Simulation summary

Compound; Symmetry; System; Method; Atomic volume [A^3/atom]; lab value
Hg3SSeTe; #8; -; HISS+SOC; 29.1; -
Nb3Zn2In; #123; -; hybrid DFT (HSE06); 17.1; -
Rb3K3OTe2; #42; -; DFT (r2SCAN); 35.9; -
VNi2Si2; #139; -; DFT (r2SCAN); 12.3; -
GeH; #166; -; rev-vdW-DF2; 17.1; -
Ti2B; #160; -; HISS; 13.0; -
TaAu; #129; uniaxial [100] strain of +1.2%; EAM (force field); 17.7; -
Ca7MgSi4; #215; -; PET-OMAD-S (machine-learned potential); 28.6; -
Y3ZnHgIn; #139; -; DFT-PBEsol; 24.1; -
Ca2VO4; #227; -; PET-OMat-S (machine-learned potential); 13.7; -
InAl2P2As; #119; uniaxial [110] strain of -1.2%; DFT (r2SCAN); 22.8; -
ReO3; #123; -; r2SCAN+rVV10; 13.3; ReO3 (Pm-3m): volume = 13.02 Å³/atom (diffraction)
NaCaMgInBr6; #146; -; hybrid DFT (HSE06); 31.3; -
Li2O; #62; -; AM05; 7.9; Li2O (Fm-3m): volume = 8.26 Å³/atom (diffraction)
HfNb2RuN4; #156; -; HSE12+SOC; 10.8; -
WTi3Si3Ge; #6; -; DFT (LDA); 14.5; -